Computed values

- InGaAl2O6 (Cm), Si_In center, 1 in 4: PET-OMat-S (machine-learned potential) substitutional energy -2.02 eV
- In3GaAs4 (R3m), P_As center (site 4 of 4), 1 in 16: B3LYP calculated largest gap near EF 0.574 eV, calculated HOMO-LUMO energy gap ΔEHL 0.574 eV; vs experiment: undoped In3GaAs4 (alloy, F-43m): band gap = 0.57 eV (13 K, photoluminescence)
- TaNbO5 (Pm), N_O center (next to 2 Ta), 1 in 20: PBEsol substitutional energy 5.29 eV
- Sn3S5Se (P3m1), As_S center (site 1 of 5), 1 in 20: PBE+D3(BJ) a 3.691 angstrom, unit-cell edge length c 17.73 angstrom, mean distance between the dopant and its 3 nearest neighbours 2.705 angstrom, relative change in volume per atom 0.333 %
- B2 CoGa, (110) face, 12.2 Å film: PBE E_vac − EF 4.82 eV
- ScAuGe (P6_3mc), (11-20) face, 6.5 Å film: MACE-MPA-0 (machine-learned potential) (remark: doubtful: the cells may differ in a second way, such as a distortion that only some of them made, so their differences needn't come from the stated change) surface formation energy 1.21 J/m2
- MgCdZn2O4 (Cm): PBE+D3+U calculated min. direct gap 1.118 eV
- SnWO5 (Pmma), H_O center (site 1 of 5), 10% H: r2SCAN+rVV10 density of states N(E) averaged over approximately EF ± 0.4 eV 0.130 states/eV per atom
- Zn2SnGeN4 (Pc), neutral Vac_Zn center (site 2 of 2), 32-atom cell, from the pure elements: PET-OMat-S (machine-learned potential) E_f 4.75 eV
- CdHgSSe (R3m): PBE volume 28.7 Å3/atom
- WSeTe (Pnnm): LDA me* 0.44 m_e
- Ga2SeS, neutral Ga_Se center in a sheet, 32-atom cell: LDA calculated largest gap near EF 0.769 eV, calculated HOMO-LUMO energy gap ΔEHL 0.000 eV
- TaWS4 (Cm), free-standing 2D crystal, 1 layer: LDA cleavage energy 0.40 J/m2
- CdZnTe2 (R3m), (11-20) face, 6.6 Å film: PBEsol ionization potential (IP) 5.24 eV
- In2NP (R3m), (11-20) surface, 5.7 Å film: PBEsol calculated min. direct gap 0.721 eV
- CuPt-ordered InAlP2 (R3m), (11-20) surface, 6.1 Å film: PBE ionization potential (IP) 5.45 eV
- Na2TiMoO6 (R3), Al substituting for Ti, 1 in 4: LDA+U (remark: doubtful) net magnetic moment of the simulation cell (spin only) 0.332 μ_B, max. atomic spin moment ms 0.031 μ_B
- Si4CGe3 (Cm), (010) face, 5.5 Å film: PET-MAD-S 1.6 (machine-learned potential) surface formation energy 1.06 J/m2
- Ti2PtNiSi2 (P2_1/m): PBEsol heat of formation -0.99 eV per atom
- Si5GeSn4 (R3m), P_Si center (site 4 of 5), 6.67% P: PBEsol a 4.179 angstrom, unit-cell edge length c 50.96 angstrom, mean distance between the dopant and its 4 nearest neighbours 2.524 angstrom, relative change in volume per atom -0.294 %
- HfZr2TiNbN5 (Imm2): MACE-MPA-0 (machine-learned potential) bulk modulus B 268 GPa
- HgTeWO6 (P-42_1m): PET-OMAD-S (machine-learned potential) volume 14.2 Å3/atom
- In2SeS (R3m): PET-OMat-S+D3(BJ) (machine-learned potential) heat of formation -0.54 eV per atom
- TaNbS4 (P63/mmc), neutral S vacancy (next to 3 Ta), 36-atom cell: PBE+D3(BJ) average outward breathing displacement of the defect's nearest neighbours 0.215 angstrom, maximum host-atom displacement 0.510 angstrom
- NaCl-type lanthanum monotelluride, (110) face, 6.8 Å film: r2SCAN (remark: doubtful) E_vac − EF 2.60 eV
- Nb2Pt2SSe7 (Pm): MS2 (remark: doubtful: it includes the strain energy of another functional's geometry) heat of formation -0.53 eV per atom
- ScBiFe2O6 (R3): PBE (remark: not the ground state) a 5.445 angstrom, unit-cell edge length c 14.37 angstrom
- HfSeTe (P3m1), free-standing 2D crystal, 4 layers: PBE+D3(BJ) density of states N(E) averaged over approximately EF ± 0.2 eV 0.212 states/eV per atom
- D03 Fe3Ni, (110) face, 6.0 Å film: PET-OMat-S (machine-learned potential) surface formation energy 2.17 J/m2
- SiGe7 (P3m1), neutral Ge-on-Si antisite, 72-atom cell, Si-rich: LDA (remark: doubtful: it includes the strain energy of another functional's geometry) E_f -0.12 eV
- rhombohedral diantimony triselenide (R-3m), neutral Vac_Se center (3-fold site), 35-atom cell, Se-rich: PET-OMAD-S+D3(BJ) (machine-learned potential) E_f 1.51 eV
- ThSe2S (Pm): r2SCAN+D3(BJ) heat of formation -1.67 eV per atom